First-principles data

Crystal & Symmetry & System & Method & Calculated band gap Eg [eV] & expt. \\
\hline
1T-HfS2 & P-3m1 & - & PBE+D3(BJ) & 0.86 & band gap = 2.06 eV (an indirect gap, at 20 K, by optical transmittance and thermoreflectance, on a single crystal) \\
SrAl2HfO6 & P4/mmm & - & PBE & 2.23 & - \\
ilmenite-type MgSiO3 & - & - & HSE06@PBE & 7.66 & MgSiO3 (enstatite, Pbca): band gap = 8.8 eV (300 K, normal-incidence specular reflectance) \\
ordered W0.5Mo0.5S2 & P-6m2 & +2% uniaxial strain along [11-20] & r2SCAN & 0.94 & unstrained W0.5Mo0.5S2 (alloy, P63/mmc): band gap = 1.4 eV (photoluminescence at ambient conditions) \\
ordered WS1.25Se0.75 & Pm & - & PBE0@PBE & 1.92 & - \\
SnZn3Zr4O12 & Im-3 & - & HSE06 & 4.70 & - \\
Sn3SiC4 & P-43m & +1.5% biaxial strain in the (001) plane & HSE06@PBE & 2.17 & - \\
Mg4As2O9 & P-3c1 & P-3c1 order with 67% unlike pairs & PBE & 1.44 & - \\
Bi2Te2Se & - & freestanding sheet, -0.75% biaxial strain in its plane & r2SCAN & 1.19 & - \\
Li2PNO2 & Cmc21 & +3% biaxial strain in the (010) plane, other dimensions held & r2SCAN & 6.07 & - \\
MoTe4Br & P-1 & - & PBE+D3(BJ) & 0.71 & - \\
LiAlS2 & P3m1 & +3% biaxial strain in the (0001) plane & r2SCAN & 1.93 & - \\
Sn2GeSe6 & - & freestanding sheet, +1.5% biaxial strain in its plane & HSE06@PBE & 1.12 & - \\
Mo2Rh2Cu & I4mm & - & r2SCAN & 0.00 & - \\
SnGeSiN4 & Cm & +1% biaxial strain in the (001) plane, other dimensions held & PBE0@PBE & 2.90 & - \\
β-Ga2O3 & C2/m & - & GLLB-SC & 4.15 & band gap = 4.9 eV (monoclinic) \\